Ca$_2$Ge$_3$O$_8$ (C2/m, monoclinic) | r2SCAN | calculated minimum direct energy gap: 4.17 eV
kesterite AgCuZnSnSe$_4$ | HSE06+D3 | calculated minimum direct energy gap: 0.94 eV | calculated electronic band gap E$_g$ with SOC included: 0.87 eV | density ρ: 5.85 g/cm³ | decomposition energy (negative if stable): 15 meV/atom; vs lab value: AgCuZnSnSe4 (alloy, I-4): band gap 1.12 eV (film)
CuHg2BSe4 (I-42m) | HSE06 | calculated minimum direct energy gap: 0.85 eV | calculated electronic band gap E$_g$ with SOC included: 0.74 eV
HfB$_2$O$_5$ (P2$_1$/c, monoclinic) | r²SCANh | calculated minimum direct energy gap: 6.11 eV | calculated electronic band gap E$_g$ with SOC included: 5.97 eV | density ρ: 6.89 g/cm³ | decomposition energy (negative if stable): -30 meV/atom
Na$_{25}$Bi$_3$O$_{18}$ (P$\bar{3}$, trigonal) | HSE06 | calculated minimum direct energy gap: 1.82 eV
HfW$_2$O$_8$ (hafnium tungstate) (C2/m, monoclinic) | HSE06 | calculated minimum direct energy gap: 5.08 eV | calculated electronic band gap E$_g$ with SOC included: 4.95 eV
beta-aluminum titanate (Cmcm, orthorhombic) | r2SCAN | calculated minimum direct energy gap: 3.72 eV
Ga2GeS (I-42d) | HSE06 | calculated minimum direct energy gap: 1.47 eV | calculated electronic band gap E$_g$ with SOC included: 1.45 eV | density ρ: 4.54 g/cm³ | decomposition energy (negative if stable): 20 meV/atom
orthorhombic barium cerate (Pnma, orthorhombic) | HSE06 | calculated minimum direct energy gap: 4.13 eV; vs lab value: optical gap 4.1 eV (at an unstated temperature, by optical absorption spectroscopy)
GeSe2 (C2/c) | HSE06 | calculated minimum direct energy gap: 2.11 eV; vs lab value: GeSe2 (P21/c): band gap 2.5 eV (crystalline)
X2-scandium oxyorthosilicate (C2/c, monoclinic) | r²SCAN0 | calculated minimum direct energy gap: 7.60 eV | density ρ: 3.55 g/cm³ | decomposition energy (negative if stable): 16 meV/atom; vs lab value: density 3.49 g/cm³
SbSiTe3 (R-3) | HSE06+D3 | calculated minimum direct energy gap: 0.71 eV | calculated electronic band gap E$_g$ with SOC included: 0.42 eV | density ρ: 5.94 g/cm³ | decomposition energy (negative if stable): -22 meV/atom; vs lab value: band gap 0.6 eV (powder, optical absorption edge)
M-yttrium niobate | HSE06 | calculated minimum direct energy gap: 5.30 eV; vs lab value: band gap 4.1 eV
Ca$_3$La$_3$(BO$_3$)$_5$ (P6$_3$mc, hexagonal) | HSE06 | calculated minimum direct energy gap: 6.54 eV | calculated electronic band gap E$_g$ with SOC included: 6.55 eV
BaZnGeSe$_4$ (Ama2, orthorhombic) | r2SCAN | calculated minimum direct energy gap: 2.01 eV; vs lab value: band gap 2.46 eV (powder)
SrLa$_2$Bi$_2$Mg$_3$O$_{12}$ (P1, triclinic) | r²SCANh | calculated minimum direct energy gap: 3.49 eV | density ρ: 6.73 g/cm³ | decomposition energy (negative if stable): 64 meV/atom
Mg2Ga2Te2S3 (P-3m1) | HSE06 | calculated minimum direct energy gap: 2.87 eV | density ρ: 3.95 g/cm³ | decomposition energy (negative if stable): 17 meV/atom
VS2Br2 (P-1) | HSE06 | calculated minimum direct energy gap: 2.58 eV
Sb$_2$S$_3$ (antimony sulfide) (Pnma, orthorhombic) | HSE06+D3 | calculated minimum direct energy gap: 1.68 eV | calculated electronic band gap E$_g$ with SOC included: 1.59 eV | density ρ: 4.91 g/cm³ | decomposition energy (negative if stable): -82 meV/atom; vs lab value: smallest direct gap 1.72 eV (single crystal, direct, optical absorption), band gap 1.7 eV (orthorhombic, 300 K), density 4610 kg/m³
CuIn$_2$AsTe$_2$ (I$\bar{4}$m2, tetragonal) | HSE06 | calculated minimum direct energy gap: 0.63 eV | calculated electronic band gap E$_g$ with SOC included: 0.42 eV
ZrSe$_3$ (zirconium triselenide) (P2$_1$/m, monoclinic) | HSE06 | calculated minimum direct energy gap: 1.10 eV
Hg2CdTe2Se (P3m1) | r²SCANh | calculated minimum direct energy gap: 0.25 eV | density ρ: 7.12 g/cm³ | decomposition energy (negative if stable): 32 meV/atom
ZnAlSbTe (Pmn2$_1$, orthorhombic) | HSE06 | calculated minimum direct energy gap: 2.13 eV
Cs$_2$ZrSe$_3$ (Cmcm, orthorhombic) | r2SCAN | calculated minimum direct energy gap: 1.75 eV